SnSi3 (space group P-4m2, no. 115) ((001)-plane biaxial strain: +1.5%) was studied in GGA-PBE, where its energy relative to the unstrained cell equals 4.034 meV/atom and its mean in-plane stress, positive in tension equals 1.818 GPa.
HfTi2C3 (space group I4/mmm, no. 139) was studied in GGA-PBEsol, where its lowest optical phonon at the zone centre (negative if imaginary) equals 180.2 cm⁻¹, its resistivity from phonons at 300 K (in the basal plane) equals 21.50 μΩ cm, its resistivity from phonons at 300 K (along c) equals 17.45 μΩ cm, its electron-phonon coupling constant λ equals 0.194 and its electrons' mean free path at 300 K equals 18.94 nm.
AgAl (space group P63/mmc, no. 194) was studied in GGA-PBEsol, where its elastic constant C13 equals 70.23 GPa, its elastic constant C33 equals 204.4 GPa, its elastic constant C44 equals 33.89 GPa, its Drude plasma energy (mean over directions) equals 7.144 eV, its Drude plasma energy (in the basal plane) equals 7.289 eV and its Drude plasma energy (along c) equals 6.846 eV.
BaAu2 (space group P6/mmm) (+1% biaxial strain in the (10-10) plane) was studied in MACE-MPA-0 (machine-learned potential), where its volume equals 29.9 Å³ per atom. As measured, unstrained BaAu2 (P6/mmm) has a volume of 27.44 Å³/atom (diffraction).